Simulation summary

With SOGGA, we obtain for BaNiGe2 (Cmcm, #63) an E_f of -0.52 eV/atom.

Calculations on AgPAsN (I212121, #24) with DFT-HSE06 yield a density of states within about 0.2 eV of the Fermi energy of 0.022 states/eV per atom.

In experiments on HfTe5 (Cmcm), the band gap is 0.03 eV (single crystal, Arrhenius fit of resistivity). With B1WC, we obtain for HfTe5 (Cmcm, #63) a theoretical Eg^dir of 0.303 eV.

As measured, unstrained MgSiO3 (Pbca) has a volume of 10.41 Å³/atom (diffraction). With PET-OMAD-S (machine-learned potential), we obtain for MgSiO3 post-perovskite (Cmcm) (-1% biaxial strain in the (001) plane) an atomic volume of 8.1 A^3/atom.

Calculations on NaBiS2 (Pmmn, #59) with DFT-PBEsol yield an atomic volume of 23.3 A^3/atom.

With r2SCAN+SOC, we obtain for La6In2SnGe (F222, #22) a density of states within about 0.2 eV of the Fermi energy of 0.779 states/eV per atom.

With N12, we obtain for MgCdBe2Te4 (P3m1, #156) a bulk modulus B0 of 41 GPa.

Calculations on ZnSnSCl2 (Cmcm, #63) (+0.8% uniaxial strain along [001]) with rev-vdW-DF2 yield a ΔE vs. the undeformed cell of 0.165 meV per atom and a longitudinal stress in uniaxial tension (+) or compression (−) of 0.327 GPa.

With DFT-r2SCAN, we obtain for NaClF (I4/mmm, #139) (+1.6% biaxial strain in the (110) plane) an atomic volume of 17.3 A^3/atom.

With GFN1-xTB (tight binding), we obtain for Co2Ni3Si10 (Immm, #71) (+1.2% biaxial strain in the (001) plane) an atomic volume of 14.5 A^3/atom.

With PBEsol+D3(BJ), we obtain for KNaTl2Cl8 (I-4, #82) (-3% uniaxial strain along [100], other dimensions held) (remark: doubtful) a hole effective mass mh* harmonically averaged over directions of 2.021 m_0.

With DFT-HSE06, we obtain for Ti6AlGa2N3 (C2/m, #12) (C2/m order with 33% unlike pairs) (remark: doubtful: it includes the strain energy of another functional's geometry) an E_f of -1.23 eV/atom.